Computed values

Compound & Space group & System & Theory & Result & expt. \\
\hline
Bi2Sn2Te5 & P-3m1 & - & optB86b-vdW & enthalpy of formation -0.23 eV/atom & - \\
YNi2Be2 & I4/mmm & - & r²SCAN+rVV10 & enthalpy of formation -0.32 eV/atom & - \\
LuCu$_{4}$Se$_{2}$I$_{3}$ & P3m1 & - & DFT-HSE06 & enthalpy of formation -0.77 eV/atom & - \\
SrMgBiH (strontium magnesium bismuth hydride) & P$\bar{3}$m1 & - & DFT-r2SCAN & total magnetic moment per atom 0.00 μ_B/atom & - \\
Nb$_{2}$BN & Cmcm & - & DFT-r2SCAN & total solar absorptance of a smooth, flat surface 44 %; quasi-static Q$_{LSPR}$ (−ε$_{1}$/ε$_{2}$) at 532 nm 0.00; reflectance at 532 nm 46 %; visible light transmission (VLT) at 10 nm film thickness 25 %; ΔR between polarizations at 532 nm 13 points; middle principal plasma frequency normalised by the highest 0.86 & - \\
Cs$_{2}$TeSe$_{2}$ & Imm2 & - & r²SCAN+rVV10 & total (electronic + ionic) dielectric constant 19.4 & - \\
Mg$_{3}$Ga$_{2}$N$_{4}$ (magnesium gallium nitride) & P$\bar{3}$m1 & - & DFT-r2SCAN & cell volume per atom 11.5 Å^3/atom & - \\
SnS (tin sulfide) & Ama2 & - & vdW-DF3-opt2 & cell volume per atom 24.1 Å^3/atom & SnS (Pnma): volume 24.31 Å³/atom (diffraction) \\
half-Heusler LiZnN & - & - & DFT-r2SCAN & calculated Kane energy at the minimum direct band gap 6.77 eV; calculated energy of the absorption threshold above the fundamental gap 0.07 eV & - \\
Na2AuBi & Cmcm & - & r²SCAN+rVV10 & cell volume per atom 26.1 Å^3/atom & - \\
WC-type ZrS & - & - & r²SCAN+rVV10 & enthalpy of formation -1.91 eV/atom & - \\
Mg$_{4}$ReN$_{5}$ (magnesium rhenium nitride) & I4/m & - & r²SCAN+rVV10 & mass density 6.00 g cm⁻³; atomization energy per atom 4.69 eV/atom & - \\
LuMgAlC$_{2}$ (lutetium magnesium aluminum carbide) & P3m1 & - & DFT-r2SCAN & cell volume per atom 13.0 Å^3/atom & - \\
HgF$_{2}$·H$_{2}$O & Cm & start: r²SCAN & G₀W₀@r²SCAN & lowest direct r2SCAN+G0W0 bandgap 4.91 eV; G₀W₀/r²SCAN gap difference E$_{g}$(direct) − E$_{g}$(fundamental) 0.07 eV & - \\
LiLuTl$_{2}$ intermetallic & I4/mmm & - & DFT-r2SCAN & total magnetic moment per atom 0.00 μ_B/atom & - \\
LiBeBN$_{2}$ & Cm & - & DFT-r2SCAN & mass density 2.05 g cm⁻³; E$_{hull}$ (compound itself excluded from the hull) 68 meV atom⁻¹; atomization energy per atom 5.32 eV/atom & - \\
La2Th3Sn3B & P63/mcm & - & r²SCAN+rVV10 & enthalpy of formation -0.70 eV/atom & - \\
RbHClF & Ima2 & - & r²SCAN, for one domain at 0 K & absolute value of the piezoelectric charge constant d$_{33}$ along the c axis 28.5 pC/N & - \\
La3Zn & Pm-3m & - & r²SCANh & cell volume per atom 30.7 Å^3/atom & - \\
Ni$_{5}$InGe (nickel indium germanide) & P4/mmm & - & DFT-r2SCAN & total magnetic moment per atom 0.00 μ_B/atom & - \\
ordered Ta$_{0.5}$Nb$_{0.5}$S$_{2}$ & P$\bar{6}$m2 & - & DFT (LDA) & enthalpy of formation -1.16 eV/atom & - \\
CsMg$_{4}$Bi$_{3}$ intermetallic & P4/mmm & - & DFT-PBE & total magnetic moment per atom 0.00 μ_B/atom & - \\
PbLu2O2 & I4/mmm & - & r²SCAN+rVV10 & calculated E$_{gap}$ 0.00 eV & - \\
NaBaSe (sodium barium selenide) & P4/nmm & - & DFT-r2SCAN & enthalpy of formation -1.54 eV/atom & - \\